DFT results

We ran DFT (PBEsol) on Hf6PdSb in Pm-3 and found that its volume per atom is 20.0 Å3/atom.
When Ni5AuInCo in Immm is calculated with PET-OMat-S (machine-learned potential), the volume per atom is 12.9 Å3/atom.
When Ir3Pt2Pd in P-1 is calculated with HSE06 hybrid DFT, the volume per atom is 14.5 Å3/atom.
We ran r2SCAN+D3(BJ) on InRhF6 in C2/m and found that its volume per atom is 13.1 Å3/atom.
We ran r2SCAN meta-GGA on AgInSn in P2/m and found that its volume per atom is 23.2 Å3/atom.
We ran DFT-LDA on Mn4Co8Zn3In in Pm-3m and found that its volume per atom is 11.0 Å3/atom.
When HfFe2Ge in Fm-3m is calculated with DFT (PBEsol), the volume per atom is 12.9 Å3/atom.
When TiIrO4 in Pmn21 is calculated with DFT (PBEsol), the volume per atom is 10.5 Å3/atom.
We ran DFT (PBEsol) on KAuCl2 in C2/m and found that its volume per atom is 37.6 Å3/atom.
We ran DFT (PBEsol) on Ca2Ti3PbO10 in P-1 and found that its volume per atom is 13.0 Å3/atom.
We ran DFT (PBEsol) on Ti4CrGe3 in I4/mcm and found that its volume per atom is 14.7 Å3/atom.
When K2AuBr5 in I4mm is calculated with MS1, the volume per atom is 34.8 Å3/atom.
We ran MACE-MPA-0 (machine-learned potential) on Ag3Cu2 in P4/nmm and found that its volume per atom is 15.7 Å3/atom.
We ran HSE06+D3 on Te4O6Cl3F in P1 and found that its volume per atom is 20.1 Å3/atom.
When ordered PtS1.5Se0.5 in Cm is calculated with rVV10, the volume per atom is 19.8 Å3/atom.
When ZrRuRhGa in F-43m is calculated with PET-OMat-S (machine-learned potential), the volume per atom is 15.7 Å3/atom.
When Mn2Fe3Al3 in Immm is calculated with r2SCAN meta-GGA, the volume per atom is 11.2 Å3/atom.
When Mg2PbMnO6 in R3 is calculated with PBEsol+U, the volume per atom is 10.8 Å3/atom.
We ran vdW-DF3-opt2 on BN in P-6m2 and found that its volume per atom is 8.8 Å3/atom. As measured, BN (F-43m) has a volume of 5.91 Å³/atom (diffraction).
We ran r2SCAN meta-GGA on NbNi2 in P6_3/mmc and found that its volume per atom is 12.7 Å3/atom.
We ran PET-OMat-S (machine-learned potential) on MgZn3C4N8 in R-3m and found that its volume per atom is 11.1 Å3/atom.
We ran PET-OMat-S+D3(BJ) (machine-learned potential) on BiAs3Te3 in Cm and found that its volume per atom is 27.0 Å3/atom.
When Sc3Co2Zn in P4/mmm is calculated with r2SCAN meta-GGA, the volume per atom is 16.1 Å3/atom.
We ran r2SCAN+rVV10 on Ir2Pd2Co3NiSi4 in Fmm2 and found that its volume per atom is 12.2 Å3/atom.
When RbCuO2 in P2_1/m is calculated with DFT (PBEsol) (remark: doubtful: it relaxed to a cell whose proportions differ from the given one's by over 8%), the volume per atom is 19.1 Å3/atom. As measured, RbCuO2 (Cmcm) has a volume of 19.50 Å³/atom (diffraction).
We ran DFT (PBEsol) on SrScCuSSe2 in Cmcm and found that its volume per atom is 20.8 Å3/atom.
When Li2PbO3 in C2/c is calculated with r2SCAN meta-GGA, the volume per atom is 10.7 Å3/atom.
We ran DFT (PBEsol) on Mg2PdH4 in I4/mmm (remark: doubtful: it relaxed to a cell whose proportions differ from the given one's by over 8%) and found that its volume per atom is 8.9 Å3/atom.
When AuAsO4 in I-4 is calculated with DFT (PBEsol), the volume per atom is 13.7 Å3/atom.
When ordered NiBr1.5Cl0.5 in P1 is calculated with r2SCAN+rVV10, the volume per atom is 22.8 Å3/atom.
We ran HSE12s on Zn2CuGaS4 in I-42m and found that its volume per atom is 19.5 Å3/atom. In the lab, Zn2CuGaS4 (I-42m) shows a volume of 19.03 Å³/atom (299 K, diffraction).
We ran SevenNet-l3i5 (machine-learned potential) on Cs3RbBr4F4 in Amm2 and found that its volume per atom is 31.9 Å3/atom.